Calculated properties

vdW-DF-C09 gives neutral interstitial H in Ba$_{4}$Mg$_{5}$La [#123] (40-atom cell) a DOS within ~0.4 eV of E$_{F}$ of 0.891 states/eV per atom. r2SCAN+D3(BJ)-ATM gives the (110) surface of RbSnCl2I [P21/m] (9.2 Å film) an ionization energy of 6.36 eV. HSEsol predicts that Se-site As (next to 3 Al) in a sheet of InAlSe$_{3}$ (8.33% As) (remark: doubtful) has a calculated largest eigenvalue gap in the neighborhood of the Fermi level of 2.025 eV, a total spin moment m$_{s}$ of the cell of 1 μB and a maximum local spin moment of 0.178 μB. r2SCAN+D3(BJ) gives Al-site Zn (site 1 of 5) in Ti$_{3}$Ru$_{8}$Al$_{5}$ [#107] (1 in 10) a DOS within ~0.4 eV of E$_{F}$ of 0.661 states/eV per atom. DFT-PBEsol predicts that the (110) facet of ZrNb$_{4}$Mn$_{5}$ [#123] (4.3 Å film) has an average nearest-neighbour interatomic distance of 2.447 Å, a geometric slab thickness excluding atomic radii of 2.464 Å and a shortest interatomic distance of 2.400 Å. DFT-PBEsol gives ordered Hf$_{0.75}$Zr$_{0.25}$RhCuZn [#23] an E$_{f}$ of -0.43 eV/atom. DFT-r2SCAN predicts that the (010) facet of Zr$_{2}$Ru$_{3}$PdSi$_{3}$ [#38] (10.9 Å film) has a calculated E$_{gap}$ of 0.00 eV. r2SCAN+SOC predicts that the (100) facet of dirhodium trioxide(II) (3.6 Å film) has an ionization energy of 4.55 eV. PBEsol+D3(BJ) predicts that the (001) facet of In$_{2}$Al [#15] (13.3 Å film) has an electron work function of 3.99 eV. DFT-HSE06 gives Mn$_{3}$PtN [#115] a DOS within ~0.4 eV of E$_{F}$ of 0.224 states/eV per atom and a maximum local spin moment of 3.748 μB. DFT-r2SCAN gives the (110) facet of Au$_{3}$Cu$_{2}$ [#139] (4.0 Å film) an average nearest-neighbour interatomic distance of 2.602 Å, a geometric slab thickness excluding atomic radii of 2.129 Å and a shortest interatomic distance of 2.598 Å. DFT-PBEsol predicts that As-site P in LaPtAs [#194] (1 in 12) has a DOS within ~0.4 eV of E$_{F}$ of 0.354 states/eV per atom. OFR2 predicts that Pd-site Pt (next to 5 Mn and 9 Pd) in Mn$_{2}$Pd$_{3}$ [#139] (16.7% Pt) (remark: not the ground state) has a total spin moment m$_{s}$ of the cell of 18.25 μB and a maximum local spin moment of 4.017 μB. DFT-PBEsol gives Ga-site Pd in wurtzite gallium monophosphide [#186] (1 in 18) a calculated largest eigenvalue gap in the neighborhood of the Fermi level of 0.839 eV and a calculated energy of the lowest unoccupied state relative to the highest occupied state of 0.000 eV. In experiments on GaP (P63mc), the band gap is 2.19 eV (nanostructure, film, 10 K, photoluminescence excitation). DFT-PBEsol predicts that the (100) facet of trirutile WV$_{2}$O$_{6}$ (4.6 Å film) has a net spin moment of 0.44 μB/atom. DFT-r2SCAN predicts that the (010) facet of W$_{2}$Mo$_{2}$Co [#8] (6.3 Å film) has a net spin moment of 0.32 μB/atom.